DFT results

Calculations on ZnSiN2 [R-3m, no. 166] with HSE06@PBE yield a computed lowest direct bandgap of 4.085 eV.
With DFT-PBE, we obtain for ilmenite-type MgGeO3 (at 6 GPa) a computed lowest direct bandgap of 4.410 eV. As measured, MgGeO3 (Pbca) at ambient pressure has an optical gap of 5.68 eV (polycrystal, 295 K, diffuse reflectance).
Calculations on In2Ga3N5 [R3m, no. 160] with DFT-r2SCAN yield a computed lowest direct bandgap of 0.514 eV. As measured, In2Ga3N5 (alloy, P63mc) has a band gap of 2.05 eV (film, optical transmission).
Calculations on Li5PS4Cl2 [Amm2, no. 38] (+1.5% uniaxial strain along [010], other dimensions held) with DFT-PBE yield a computed lowest direct bandgap of 2.809 eV.
Calculations on demicheleite-(I) (BiSI) [Pnma, no. 62] with HSE06@PBE yield a computed lowest direct bandgap of 2.630 eV. As measured, BiSI (Pnma) has a smallest direct gap of 1.63 eV (room-temperature photoluminescence peak).
With HSE06@PBE, we obtain for Sr4BiNbO8 [C2/m] a computed lowest direct bandgap of 2.310 eV.
With HSE06@PBE, we obtain for an isolated sheet of WMoTe4 a computed lowest direct bandgap of 1.693 eV.
Calculations on GeSi2O6 [C222, no. 21] with HSE06@PBE yield a computed lowest direct bandgap of 6.455 eV.
With HSE06@PBE, we obtain for LaYAl2O6 [R32, no. 155] (-1% uniaxial strain along [0001]) a computed lowest direct bandgap of 6.714 eV.
With GW (G0W0@PBE), we obtain for cubic perovskite CsCdF3 [Pm-3m, no. 221] a computed lowest direct bandgap of 7.477 eV.
Calculations on Te2MoO9 [P-3m1] (at 6 GPa) with DFT-PBE yield a computed lowest direct bandgap of 0.596 eV.
Calculations on Tl6SiGeF14 [Cmmm, no. 65] (+2.4% biaxial strain in the (100) plane) with r²SCAN+rVV10 yield a computed lowest direct bandgap of 3.810 eV.
With r²SCAN+D3(BJ), we obtain for Ga2TeSe [Cm, no. 8] a computed lowest direct bandgap of 1.194 eV. When GaTe0.5Se0.5 (alloy, monoclinic, C2/m) is measured, the band gap is 1.8 eV (nanostructure, photoluminescence).
Calculations on SnCO4 [I-4, no. 82] with DFT-r2SCAN yield a computed lowest direct bandgap of 4.049 eV.
Calculations on orthorhombic BaBr2 [Pnma, no. 62] (at 8 GPa) with HSE06@PBE yield a computed lowest direct bandgap of 4.967 eV.
Calculations on ZrCoBi [F-43m, no. 216] with WC yield a computed lowest direct bandgap of 1.736 eV.
Calculations on 4H-PbI2 [P63mc] with vdW-DF-cx yield a computed lowest direct bandgap of 2.170 eV. In the lab, PbI2 (P63mc) shows a band gap of 2.46 eV (nanostructure, 6 nm, band-edge photoluminescence peak wavelength).
With RPBE, we obtain for SiGe [P3m1, no. 156] a computed lowest direct bandgap of 0.199 eV.
Calculations on TiSiN2O [Cc] (+0.5% uniaxial strain along [001]) with HSEsol yield a computed lowest direct bandgap of 3.763 eV.
With GW (G0W0@PBE), we obtain for ZnTe [P6222, no. 180] a computed lowest direct bandgap of 1.171 eV. In experiments on ZnTe (cubic, F-43m), the band gap is 2.26 eV (300 K).
Calculations on TiS2 [P-3m1, no. 164] (on the lattice of ZrS2) with HSE03 yield a computed lowest direct bandgap of 0.824 eV.
With B3LYP, we obtain for Al3PAsSb [P3m1] a computed lowest direct bandgap of 1.931 eV.
With HSE06@PBE, we obtain for MgCdIn4S8 [F-43m] a computed lowest direct bandgap of 2.474 eV.
Calculations on Al3SbAs2 [P3m1, no. 156] (+4.5% shear strain between [11-20] and [1-100]) with HSE06@PBE yield a computed lowest direct bandgap of 1.014 eV.